Computed values

Zn3Cd2HgS6 [P1] was studied in PET-OMat-S (machine-learned potential), where its transverse acoustic velocity vT in polycrystalline form equals 2.174 km s⁻¹ and its Debye temperature derived from elastic moduli equals 254.7 K.
Within DFT (PBE), triclinic ordered NbAs0.25P0.75 [#1] is found to have a mass per unit volume of 6.829 g/cm3, an average nearest-neighbor distance of 2.547 Å, an average distance d_avg from P to the 6 nearest atoms of 2.559 Å and an average distance d_avg from As to the 6 nearest atoms of 2.590 Å.
The (11-20) surface of MgZnO2 [P3m1] (6.6 Å film) was studied in HSE06@PBE, where its computed direct band gap equals 3.921 eV. In experiments on MgZnO2 (alloy, P63mc), the band gap is 4.5 eV (film).
Within DFT (PBE), the cubic TaWMo2(110) surface [#225] (4.5 Å film) is found to have an average nearest-neighbor distance of 2.603 Å, a film thickness measured between the outermost atomic centers of 2.301 Å and a shortest interatomic contact of 2.577 Å.
Neutral germanium on the tin site in trigonal ordered Sn0.5Ge0.5Se2 [#164] (36-atom cell, from the pure elements) was studied in DFT-LDA, where its E_form equals 0.5 eV.
Within DFT (PBEsol), Zn substituting for Au (site 2 of 2) in Au3Cu3Sn2 [Amm2] (16.7% Zn) is found to have a unit-cell parameter a of 4.216 Å, a unit-cell parameter b of 6.116 Å, a unit-cell parameter c of 10.25 Å, a mean dopant-site bond length (CN = 12) of 2.850 Å and a relative change in mean atomic volume of -0.042 %.
A boron dopant on a silicon site (site 2 of 2) in monoclinic ordered Ge1.5Si1.5N4 [#5] (1 in 6) was studied in r²SCAN+D3(BJ), where its net spin magnetization integrated over the cell equals 1 μB and its maximum atom-resolved spin moment equals 0.119 μB.
tetragonal yttrium oxychloride [#129] was studied in MACE-MPA-0 (machine-learned potential), where its mean atomic volume equals 17 Å3/atom. Experiment gives YOCl (P4/nmm) a volume of 16.75 Å³/atom (diffraction).
orthorhombic ordered ZnSe0.75Te0.25 [#38] was studied in DFT (PBEsol), where its CBM effective mass equals 0.09 m₀.
Al3InBP5 [Cm] was studied in r2SCAN meta-GGA, where its E_form equals -0.5 eV atom⁻¹.
Within DFT (PBE), a neutral gallium vacancy (site 4 of 4) in rhombohedral ordered In0.2Ga0.8N [#160] (30-atom cell) is found to have a net spin magnetization integrated over the cell of 2.998 μB and a maximum atom-resolved spin moment of 0.475 μB.
Within DFT (PBE), a nickel dopant on a lithium site (site 1 of 2) in rhombohedral ordered LiTa0.5Nb0.5O3 [#146] (1 in 8) is found to have a net spin magnetization integrated over the cell of 1 μB and a maximum atom-resolved spin moment of 1.127 μB.
Within rSCAN, monoclinic Al2In2BP5 [#8] (remark: doubtful: it includes the strain energy of another functional's geometry) is found to have an E_form of -0.4 eV atom⁻¹.
Within PBE+D3(BJ), an ultrathin sheet of monoclinic molybdenum sulfide selenide [#12] (2 layers) is found to have an energy of cleavage of 0.6 J/m².
the hexagonal germanium oxide(0001) surface (11.3 Å film) was studied in DFT (PBE), where its ionization energy equals 8.2 eV.
rhombohedral ordered Cd0.5Zn0.5S [#160] was studied in GLLB-SC, where its computed band-gap energy equals 2.5 eV.